Crystal, Symmetry, Case, Functional, Remark, Result, expt.
CuAu4, No. 139, -, EAM (force field), -, volume per atom 16 A^3/atom, -
P2Te2SeS, No. 2, -, EV93, -, theoretical bandgap 0.6 eV, -
BeCs4As2, No. 166, -, PET-OMat-S+D3(BJ) (machine-learned potential), -, volume per atom 42 A^3/atom, -
Ca2SnSe3, P-3m1, -, r²SCAN, -, electron effective mass m* 0.27 m_0, -
MgNi2Al, P63/mmc, -, PBEsol, -, density of states within about 0.2 eV of the Fermi energy 0.575 states/eV per atom; G_VRH 53.14 GPa; Hill Young's modulus E_H 136.7 GPa; elastic stiffness constant C11 218.0 GPa; elastic stiffness constant C12 91.60 GPa; elastic stiffness constant C13 58.62 GPa, -
Rh, No. 194, "+2% biaxial strain in the (0001) plane, other dimensions held", GFN1-xTB (tight binding), -, strain energy 16.81 meV atom⁻¹; direction-averaged in-plane stress σ_ip (positive for tension) 7.368 GPa, -
CdCaBa2C4O12, No. 6, -, r²SCAN, doubtful, electron effective mass m* 1.00 m_0, -
Ti2Rh, I4/mmm, -2.4% biaxial strain in the (001) plane, r²SCAN, "doubtful: the average over energy may be far from the value at the Fermi level itself, and can even change the other way", density of states within about 0.2 eV of the Fermi energy 0.415 states/eV per atom, -
In5MgO8, No. 216, -, r²SCAN+D4, -, density of states within about 0.4 eV of the Fermi energy 0.077 states/eV per atom, -
AlB2P2As, No. 119, -1% biaxial strain in the (001) plane, SevenNet-l3i5 (machine-learned potential), -, volume per atom 15 A^3/atom, -
PtAgCsF6, No. 149, -, r²SCAN, without LO-TO splitting, highest Γ-point phonon frequency 578 cm⁻¹, -
NbO-type WN, -, -, PBEsol, -, EPC constant λ 0.495; mean free path l_e of conduction electrons at 300 K 7.145 nm, -
Ag2MgGeSe4, No. 82, +1.6% uniaxial strain along [100], PET-MAD-S 1.6 (machine-learned potential), -, volume per atom 26 A^3/atom, -
Ruddlesden-Popper ZrBa2O4, -, -1.5% biaxial strain in the (001) plane, rigid-ion Morse (force field), -, volume per atom 17 A^3/atom, unstrained ZrBa2O4 (I4/mmm): volume = 17.16 Å³/atom (diffraction)
Ga3AlPAs3, P3m1, "+2% biaxial strain in the (0001) plane, other dimensions held", HSE06, -, avg. NN distance r_NN 2.454 angstrom; shortest Al–neighbor distance in the first coordination shell 2.475 angstrom; maximum first-shell bond length around aluminum 2.482 angstrom, -
Tl5P3S3, No. 25, -, HSE06, -, theoretical bandgap 0.3 eV, -
Al4GaN5, No. 87, "+1.5% uniaxial strain along [001], other dimensions held", rSCAN, -, theoretical bandgap 3.9 eV, -
Bi6La3SbAs2, No. 12, +1% biaxial strain in the (010) plane, PBEsol, -, density of states within about 0.4 eV of the Fermi energy 0.559 states/eV per atom; strain energy 2.000 meV atom⁻¹; direction-averaged in-plane stress σ_ip (positive for tension) 1.145 GPa, -
Y3Cu3SeS5, No. 157, -, optB88-vdW, doubtful: it includes the strain energy of another functional's geometry, E_f -1.3 eV per atom, -
Ti3In, P4/mmm, -, r²SCAN, -, volume per atom 18 A^3/atom, -
LaCoPoO6, P312, +4.5% biaxial strain in the (0001) plane, r²SCAN, -, unit-cell edge length a 5.424 angstrom; unit-cell parameter c 4.997 angstrom; crystal density 6.558 g/cm³; avg. NN distance r_NN 2.012 angstrom; shortest La–neighbor distance in the first coordination shell 2.471 angstrom; maximum first-shell bond length around lanthanum 2.471 angstrom, -
InCu3, No. 221, -, PBEsol, -, density of states within about 0.2 eV of the Fermi energy 0.286 states/eV per atom; Fermi velocity averaged over the Fermi surface 11.52 10⁵ m/s; direction-averaged Drude plasma frequency 8.823 eV; direction-averaged ρλ 7.585 10⁻¹⁶ Ω m², -
Cd2Mg2Ca, No. 139, -, LDA, -, volume per atom 24 A^3/atom, -
WTiSiGe, Pmm2, -, r²SCAN, -, unit-cell edge length a 3.149 angstrom; b-axis length 7.885 angstrom; unit-cell parameter c 4.896 angstrom; crystal density 9.080 g/cm³; avg. NN distance r_NN 2.593 angstrom, -